At the r2SCAN meta-GGA level, Au₃LaO₃ (R3̄c) shows a net magnetic moment μ of 0.00 Bohr magnetons per atom.
At the r2SCAN meta-GGA level, Be₂Ni₄Ta (P4₂/mnm) shows a ΔHf of -0.22 eV/atom.
According to r²SCAN+rVV10, PbTlKO₂ (C2/m) has a net magnetic moment μ of 0.00 Bohr magnetons per atom.
At the r2SCAN meta-GGA level, ScCs₅O₂I₄ (P1̄) shows a ΔHf of -2.12 eV/atom.
At the r²SCAN+rVV10 level, PtK₂F₄ (P4/mmm) shows a ΔHf of -2.33 eV/atom.
According to r2SCAN meta-GGA, Ni₂Co₇Ca₃B₆ (Cmmm) has a theoretical density of 6.17 g cm⁻³, an energy relative to competing phases of 40 meV/atom, an E_coh per atom of 5.01 eV/atom and a density of states at the Fermi energy of 0.42 per eV per atom.
At the DFT (PBE) level, Cs2CuBi (Cmcm) shows a mean atomic volume of 44.1 Å³/atom.
Experiment gives Bi2SrO6 (P-31m) an optical gap of 1.93 eV (diffuse reflectance). At the an optimally tuned hybrid with spin-orbit coupling level, Bi₂SrO₆ (P3̄1m) shows a theoretical energy gap of 3.47 eV.
At the DFT (PBE) level, rock-salt MgS (Fm3̄m) shows a shear elastic modulus of 52 GPa and an elastic modulus (E) of 126 GPa.
In the lab, Ba3Nb2O8 (R-3m) shows a volume of 17.29 Å³/atom (diffraction). According to HSE06 hybrid DFT, palmierite-type Ba3Nb2O8 (R-3m) has a mean atomic volume of 17.5 Å³/atom.
According to r²SCAN+rVV10, SnNaTeI (P4/nmm) has a theoretical density of 5.06 g cm⁻³, an energy relative to competing phases of 19 meV/atom and an E_coh per atom of 3.00 eV/atom.
According to r²SCAN+rVV10, BaCu2O3 (Pmma) has a theoretical density of 5.89 g cm⁻³, an energy relative to competing phases of 25 meV/atom and an E_coh per atom of 4.69 eV/atom.
At the DFT (PBE) level, Ni₄Hf₃Si₄ (Immm) shows a net magnetic moment μ of 0.00 Bohr magnetons per atom.
According to r2SCAN meta-GGA, Os₂SrB₂ (I4/mmm) has a net magnetic moment μ of 0.00 Bohr magnetons per atom.
As measured, TaLuO4 (P2/c) has a volume of 11.92 Å³/atom (diffraction). At the r²SCANh level, TaLuO₄ (P2₁2₁2) shows a mean atomic volume of 12.5 Å³/atom.
At the DFT (PBE) level, Na2CrSiSe4 (Pc) shows a mean atomic volume of 27.5 Å³/atom.